{"compound": "Y2La2Ge2O", "space_group": "I4/mmm", "system": "on the lattice of La2Y2Sn2O", "method": "DFT (PBEsol)", "remark": "doubtful", "resistivity at 300 K [μΩ cm]": 208}
{"compound": "Ga3InNP2As", "space_group": "Pmm2", "system": "-1.5% biaxial strain in the (001) plane", "method": "DFT (PBEsol)", "volume [Å³ per atom]": 19}
{"compound": "GaZnScHf", "space_group": "F-43m", "method": "DFT (r2SCAN)", "density [g/cm³]": 8.260, "mean distance to the nearest neighbour [Å]": 2.861, "lattice constant a [Å]": 6.606, "mean distance from the Sc site to its 12 nearest neighbours [Å]": 3.008}
{"compound": "Mg3Ca", "space_group": "Fm-3m", "method": "DFT (r2SCAN)", "energy of formation [eV per atom]": -0.1}
{"compound": "CdPb2S2Se", "space_group": "I4/mmm", "method": "PET-MAD-S 1.6 (machine-learned potential)", "energy of formation [eV per atom]": -0.7}
{"compound": "Hg3Ga3Sb2AsTe3", "space_group": "Cm", "method": "r2SCAN+SOC", "remark": "doubtful: it includes the strain energy of another functional's geometry", "energy of mixing from HgGaSbTe and HgGaAsTe in the R3m structure [meV/atom]": -1.284}
{"compound": "Ag4S3", "space_group": "I41/amd", "method": "DFT-LDA", "remark": "doubtful: it includes the strain energy of another functional's geometry", "energy of formation [eV per atom]": 0.1}
{"compound": "LuIr", "space_group": "P63/mmc", "method": "DFT (r2SCAN)", "volume [Å³ per atom]": 21, "experiment": "LuIr (Pm-3m): volume 18.46 Å³/atom (diffraction)"}
{"compound": "KHSe", "space_group": "R3m", "method": "r2SCANh", "computed smallest direct gap [eV]": 3.885}
{"compound": "Fr3LaF6", "space_group": "I4/m", "method": "r2SCAN+D3(BJ)", "mean electronic relative permittivity": 2.264, "long-wavelength refractive index (mean over directions)": 1.505, "birefringence (extraordinary less ordinary index)": 0.015}
{"compound": "Ni5Mn", "space_group": "Cmmm", "method": "hybrid DFT (HSE06)", "lowest optical phonon at the zone centre (negative if imaginary) [cm⁻¹]": 135.1}
{"compound": "PtNiBr6", "space_group": "R-3", "method": "PET-OMat-S (machine-learned potential)", "remark": "not the ground state", "volume [Å³ per atom]": 25}
{"compound": "Tl3Ca3SeS2Cl3", "space_group": "Cm", "system": "-2% uniaxial strain along [100]", "method": "DD-r2SCANH", "computed band gap [eV]": 3.9}
{"compound": "BaSbAsBi", "space_group": "Cm", "method": "PET-OMat-S (machine-learned potential)", "transverse speed of sound in a polycrystal [km/s]": 1.157, "elastic Debye temperature [K]": 118.1}
{"compound": "RhZr", "space_group": "Cmcm", "method": "DFT (PBEsol)", "resistivity at 300 K [μΩ cm]": 28}
{"compound": "SnCaSe2", "space_group": "P4/mmm", "method": "DFT (r2SCAN)", "remark": "without LO-TO splitting", "top optical phonon [cm⁻¹]": 180}
{"compound": "Ca2IrRhN2", "space_group": "Pmmm", "method": "DFT (PBEsol)", "density of states within about 0.4 eV of the Fermi level [states/eV per atom]": 0.409}
{"compound": "In2MgS4", "space_group": "P-42m", "system": "on the lattice of MgIn2Se4", "method": "hybrid DFT (HSE06)", "mean distance to the nearest neighbour [Å]": 2.526, "mean distance from the S site to its 3 nearest neighbours [Å]": 2.529}
{"compound": "AlAsO4", "space_group": "I-4", "system": "+3% biaxial strain in the (001) plane, other dimensions held", "method": "DD-r2SCANH", "computed band gap [eV]": 9.4}
{"compound": "AlHf2Si2", "space_group": "Immm", "system": "+1.6% biaxial strain in the (010) plane", "method": "hybrid DFT (HSE06)", "density of states within about 0.2 eV of the Fermi level [states/eV per atom]": 0.348, "energy relative to the unstrained cell [meV/atom]": 7.189, "mean in-plane stress, positive in tension [GPa]": 4.087}
{"compound": "MnSnS4", "space_group": "P2/m", "system": "+4.5% shear strain between [010] and [001]", "method": "hybrid DFT (HSE06)", "largest spin moment on one atom [μB]": 3.523}
{"compound": "B4Al3NP6", "space_group": "R3m", "method": "hybrid DFT (HSE06)", "volume [Å³ per atom]": 14}
{"compound": "GaAuMgSr", "space_group": "R3m", "method": "DFT-LDA", "volume [Å³ per atom]": 24}
{"compound": "BiNi6V", "space_group": "P4/mmm", "method": "DFT-LDA", "remark": "doubtful: the average over energy may be far from the value at the Fermi level itself, and can even change the other way", "density of states within about 0.2 eV of the Fermi level [states/eV per atom]": 0.823}